DFT results

With MACE-MPA-0 (machine-learned potential), we obtain for Ge4 Ni2 Pd1 Pt1 (space group Pm, #6) (remark: without LO-TO splitting) a maximum zone-center phonon frequency (no LO-TO splitting) of 244 cm^-1.
With PET-OMAD-S (machine-learned potential), we obtain for AlB2-type HfB2 (space group P6/mmm) (remark: without LO-TO splitting) a maximum zone-center phonon frequency (no LO-TO splitting) of 762 cm^-1.
Calculations on ordered Zr₀.₂Ti₀.₈N (space group I4/m, #87) with MACE-MPA-0 (machine-learned potential) (remark: without LO-TO splitting) yield a maximum zone-center phonon frequency (no LO-TO splitting) of 589 cm^-1.
Calculations on hexagonal close-packed titanium with PBEsol (remark: without LO-TO splitting) yield a maximum zone-center phonon frequency (no LO-TO splitting) of 193 cm^-1.
Calculations on SbGaSeTe2 (space group R3m) with LDA (remark: without LO-TO splitting) yield a maximum zone-center phonon frequency (no LO-TO splitting) of 188 cm^-1.
With PET-OMat-S (machine-learned potential), we obtain for Sr3Zr3In2C2 (space group P-4m2) (remark: without LO-TO splitting) a maximum zone-center phonon frequency (no LO-TO splitting) of 539 cm^-1.
Calculations on GaBAsSb (space group Pmm2) with MACE-MPA-0 (machine-learned potential) (remark: doubtful: it relaxed to a cell whose proportions differ from the given one's by over 8%; without LO-TO splitting) yield a maximum zone-center phonon frequency (no LO-TO splitting) of 407 cm^-1.
Calculations on ordered Ga₀.₅Al₀.₅As (space group R3m, #160) (ε_biax = -2.4% in the (0001) plane, all other strains zero) with PBEsol (remark: without LO-TO splitting) yield a maximum zone-center phonon frequency (no LO-TO splitting) of 388 cm^-1.
Calculations on a 2D slab of C (carbon) with PBEsol (remark: without LO-TO splitting) yield a maximum zone-center phonon frequency (no LO-TO splitting) of 1581 cm^-1.
Calculations on Fe4 Ir2 Ni1 Pt1 (space group C2/m, #12) with MACE-MPA-0 (machine-learned potential) (remark: without LO-TO splitting) yield a maximum zone-center phonon frequency (no LO-TO splitting) of 233 cm^-1.
Experiment gives CuGaSe2 (I-42d) at ambient pressure a highest zone-centre phonon of 257 cm⁻¹ (polarised infrared reflectivity). With PBEsol, we obtain for chalcopyrite CGSe (space group I4̄2d, #122) (at p = 2 GPa) (remark: without LO-TO splitting) a maximum zone-center phonon frequency (no LO-TO splitting) of 260 cm^-1.
As measured, unstrained InGaP2 (alloy, F-43m) has a highest zone-centre phonon of 372 cm⁻¹ (infrared transmission). With r²SCAN, we obtain for InGaP2 (space group P-4m2) (on the lattice of InGaAs2) (remark: without LO-TO splitting) a maximum zone-center phonon frequency (no LO-TO splitting) of 301 cm^-1.